[HSE06+D3] GeAsSe in Pnna: atomic volume = 24 Å³ per atom [observed: volume = 24.94 Å³/atom (diffraction)]
[r²SCAN] Sc2WC3 in P3_112: atomic volume = 11 Å³ per atom
[r²SCAN] Na5Cd12In12 in I-43m: atomic volume = 24 Å³ per atom
[r²SCAN] Na6Be3(BO3)4 in R3c: atomic volume = 11 Å³ per atom
[r2SCAN+U] Ni5O8 in P-1: atomic volume = 9 Å³ per atom
[r2SCAN+rVV10] Tl4WO5 in I4: atomic volume = 18 Å³ per atom
[r²SCAN] GdTaO3 in Ima2: atomic volume = 13 Å³ per atom
[r2SCAN+U] Cr4Ti5GeO18 in P1: atomic volume = 10 Å³ per atom
[HSE06] beta-BaZn2P2: atomic volume = 21 Å³ per atom [observed: volume = 21.37 Å³/atom (diffraction)]
[r2SCANh] SrTa2O6 in P-31m: atomic volume = 14 Å³ per atom [observed: SrTa2O6 (Pnma): volume = 13.12 Å³/atom (diffraction)]
[r2SCAN+rVV10] AgBiSe2 in Fd-3m: atomic volume = 24 Å³ per atom [observed: AgBiSe2 (R-3m): volume = 24.77 Å³/atom (diffraction)]
[r2SCAN+U] FeGeO3(OH) in Pm: atomic volume = 9 Å³ per atom
[r²SCAN] Ni3In2Ga in P6/mmm: atomic volume = 16 Å³ per atom
[r²SCAN] MoON in P2_1/m: atomic volume = 13 Å³ per atom
[r²SCAN] ZnGaAlS4 in I-4: atomic volume = 21 Å³ per atom
[r2SCAN+rVV10] BaCu2GeTe4 in Cc, treated as non-magnetic: atomic volume = 30 Å³ per atom
[r2SCAN+U] TiNbO4 in P2_12_12: atomic volume = 11 Å³ per atom
[r2SCAN+rVV10] HgHf3Te6 in R3m: atomic volume = 31 Å³ per atom
[r²SCAN] Ti6Si2B in P-62m: atomic volume = 15 Å³ per atom [observed: volume = 14.86 Å³/atom (diffraction)]
[r²SCAN] V2Co3Sn2 in I4/mmm: atomic volume = 16 Å³ per atom
[r²SCAN] LiY2Mg2AlB12 in Pmc2_1: atomic volume = 10 Å³ per atom
[r²SCAN] rhombohedral BiAlO3 in R3c: atomic volume = 11 Å³ per atom
[PBEsol] Zr2ReCN in P4/nmm: atomic volume = 13 Å³ per atom
[r2SCAN+rVV10] CdI2-type TiCl2 in P-3m1: atomic volume = 22 Å³ per atom